Simulation summary

When IrSn (P63/mmc) is measured, the volume is 19.05 Å³/atom (diffraction). Within DFT (PBE), IrSn in P6/mmm is found to have a volume per atom of 20.3 Å³/atom.